We ran DFT-PBE on AlBiPd4Y4 (space group P4/m) and found that its lattice constant a is 7.592 angstrom, its lattice parameter c is 3.877 angstrom, its calculated density is 7.559 g/cm^3 and its average nearest-neighbour interatomic distance is 2.849 angstrom.

When Rh3Te8 (space group R-3) (-2.25% axial strain in the [1-100] direction) is calculated with DFT-PBE, the near-Fermi-level density of states (DOS, window half-width ≈ 0.4 eV) is 0.337 states/eV per atom.

When GeSi (space group Imm2) ((010) plane strained biaxially by +1%, remaining dimensions unchanged) is calculated with GFN1-xTB (tight binding), the E_strained − E_unstrained is 2.505 meV per atom and the average in-plane normal stress (+ tensile, − compressive) is 1.688 GPa.

In experiments on FeHO2 (goethite, Pnma), the ordered moment is 3.8 μB (for Fe). When FeHO2 (space group Pmn21) is calculated with rSCAN, the near-Fermi-level density of states (DOS, window half-width ≈ 0.2 eV) is 0.151 states/eV per atom, the spin polarisation in the vicinity of the Fermi level is -99.99 % and the largest atomic spin magnetic moment is 0.968 μB.

When NaTaO3 (sodium tantalate) (space group R3c) is calculated with MACE-MPA-0 (machine-learned potential) (remark: without LO-TO splitting), the highest Γ-point phonon frequency is 929 1/cm.

We ran PET-MAD-S 1.6 (machine-learned potential) on AlGaInSb3 (space group P3m1) and found that its ΔEf is -0.23 eV/atom.

Measurements on unstrained PbSe (NaCl type, Fm-3m) find a density of 8.274 g/cm³ (300 K). We ran rev-vdW-DF2 on rocksalt lead selenide (+1% axial strain in the [110] direction) and found that its calculated density is 8.067 g/cm^3, its average nearest-neighbour interatomic distance is 3.084 angstrom, its distance from lead to the closest atom in its first coordination shell is 3.084 angstrom, its d_max from Pb to its first coordination shell is 3.091 angstrom and its mean lateral strain ε_lat is -0.320 %.

When As2Be2Mg (space group P-3m1) is calculated with CHGNet 0.3.0 (machine-learned potential), the mean atomic volume is 16.2 Å^3/atom.

We ran DFT-PBEsol on AlCl2 (aluminum dichloride) (space group Pnna) and found that its calculated density is 1.948 g/cm^3, its average nearest-neighbour interatomic distance is 2.275 angstrom, its lattice constant a is 7.251 angstrom, its lattice parameter b is 9.550 angstrom, its lattice parameter c is 9.641 angstrom and its average distance from the Al site to its first coordination shell is 2.852 angstrom.

When a sheet of BiSb2ScSe2Te4 (uniaxial strain of -1.5% parallel to the shortest primitive vector) is calculated with DFT-PBE, the lattice constant a is 4.126 angstrom, the lattice parameter b is 7.427 angstrom, the average nearest-neighbour interatomic distance is 2.848 angstrom, the distance between the outermost atomic planes is 7.192 angstrom, the distance from selenium to the closest atom in its first coordination shell is 2.710 angstrom and the d_max from Se to its first coordination shell is 3.363 angstrom.

We ran SevenNet-l3i5 (machine-learned potential) on CoTa2 (space group I4/mcm) (+2% isotropic strain within the (001) plane) and found that its E_strained − E_unstrained is 10.52 meV per atom and its average in-plane normal stress (+ tensile, − compressive) is 5.373 GPa.

We ran DFT-PBEsol on Cl5K3Na2 (space group Immm) (+1% axial strain in the [010] direction) and found that its E_strained − E_unstrained is 0.097 meV per atom and its uniaxial stress (tension positive) is 0.425 GPa.

When AlInO3 (space group R3m) is calculated with MACE-MPA-0 (machine-learned potential), the mean atomic volume is 11.0 Å^3/atom.

We ran DFT-PBE on NbO6SbSn2 (space group Amm2) (remark: doubtful: it includes the strain energy of another functional's geometry) and found that its ΔEf is -1.61 eV/atom.

We ran PET-OMAD-S (machine-learned potential) on AsIn2Sb (space group R-3m) (+2% isotropic strain within the (10-10) plane) and found that its mean atomic volume is 25.3 Å^3/atom.

When a sheet of BiSbTe3 (in-plane εxx = εyy = +1.5%) is calculated with DFT-PBEsol, the IP is 5.20 eV.

We ran DFT-PBE on CdCrSi (space group C2) (remark: doubtful) and found that its near-Fermi-level density of states (DOS, window half-width ≈ 0.2 eV) is 0.583 states/eV per atom, its spin polarisation in the vicinity of the Fermi level is -15.30 % and its largest atomic spin magnetic moment is 1.475 μB.

When Cu5Ta (space group R-3c) is calculated with DFT (LDA), the ΔEf is 0.15 eV/atom.

When GaH4Li4 (space group I4/m) is calculated with PET-OMat-S (machine-learned potential), the softest optical mode frequency at q = 0 (negative if unstable) is 162.7 1/cm.

We ran DFT-PBEsol on CoNi3 (space group Cmmm) and found that its lattice constant a is 4.891 angstrom, its lattice parameter b is 6.960 angstrom, its lattice parameter c is 2.437 angstrom, its calculated density is 9.408 g/cm^3, its average nearest-neighbour interatomic distance is 2.437 angstrom and its smallest separation between any nickel atom and another atom is 2.437 angstrom.

When L10 IrV (space group P4/mmm) (+1.5% isotropic strain within the (001) plane) is calculated with DFT-PBE (remark: doubtful), the E_strained − E_unstrained is 7.107 meV per atom.

When CsPbCl3 (Pm-3m) is measured, the volume is 35.22 Å³/atom (diffraction). We ran PET-OMat-S (machine-learned potential) on cubic cesium lead chloride and found that its mean atomic volume is 37.7 Å^3/atom.

We ran LDA (VWN) on Co5CuNi2 (space group P3m1) (in the Co5Ag2Cu lattice) and found that its net spin moment is 1.20 μB per atom.

We ran DFT-PBEsol on BiLi2S6Sb (space group R-3) and found that its near-Fermi-level density of states (DOS, window half-width ≈ 0.2 eV) is 0.689 states/eV per atom.

We ran DFT-PBE on a sheet of SbScSnTe4 (remark: doubtful) and found that its IP is 5.57 eV.

We ran DFT-PBE on C3Hf2Zr (space group Cmcm) and found that its near-Fermi-level density of states (DOS, window half-width ≈ 0.4 eV) is 0.141 states/eV per atom.

We ran DFT-PBEsol on MgCdZn2O4 (space group Pm) and found that its lattice constant a is 5.356 angstrom, its lattice parameter b is 3.315 angstrom, its lattice parameter c is 5.798 angstrom, its calculated density is 5.346 g/cm^3, its average nearest-neighbour interatomic distance is 1.992 angstrom and its cell angle beta (conventional cell) is 90.64 °.

In experiments on Bi2Se2Te (R-3m), the formation enthalpy is -128 kJ/mol. We ran DFT (LDA) on skippenite (Bi2Se2Te) (space group R-3m) (remark: doubtful: it includes the strain energy of another functional's geometry) and found that its ΔEf is -0.25 eV/atom.

When Mo2Ta (space group Fmmm) (+0.75% isotropic strain within the (001) plane) is calculated with DFT (LDA), the near-Fermi-level density of states (DOS, window half-width ≈ 0.2 eV) is 0.541 states/eV per atom.

We ran DFT-PBEsol on PPt2SnY (space group P4/nmm) and found that its theoretical VBM–CBM gap is 0.00 eV.

Experimentally, MgSc2S4 (Fd-3m) has a band gap of 3.0 eV (powder, 300 K, optical). We ran rVV10 on MgSc2S4 (magnesium scandium sulfide) (space group Fd-3m) and found that its theoretical direct gap Eg,dir is 1.517 eV.

In the lab, HfSi (Pnma) shows a volume of 16.97 Å³/atom (diffraction). We ran DFT-PBEsol on HfSi (hafnium monosilicide) (space group Cmmm) and found that its mean atomic volume is 16.9 Å^3/atom.